Simulation summary

Crystal & Space group & Case & Method & Atomic volume [Å³ per atom] & experiment \\
\hline
monoclinic C26H12Cl4GaTe14 & P2_1/m & - & r2SCAN+D3(BJ) & 19.1 & - \\
alpha-Al4SiC4 & - & - & DFT-PBEsol & 11.3 & volume = 11.20 Å³/atom (298 K, diffraction) \\
tetragonal NiTaF6 & P4/mmm & P4/mmm order with 67% unlike pairs & MACE-MPA-0 (machine-learned potential) & 16.1 & - \\
trigonal CdTiTeO6 & P-31m & - & SevenNet-l3i5 (machine-learned potential) & 13.8 & - \\
tetragonal Hf9Ni11 & I4/m & at 2 GPa & DFT-r2SCAN & 15.2 & - \\
fluorite-type PtSn2 & - & -1.5% biaxial strain in the (111) plane & HISS+SOC & 21.8 & unstrained PtSn2 (Fm-3m): volume = 22.25 Å³/atom (diffraction) \\
orthorhombic Ta2Co2AlAs & Pmm2 & - & DFT-HSE06 & 15.0 & - \\
monoclinic InCu7O4 & C2/m & - & DFT-PBEsol & 13.8 & - \\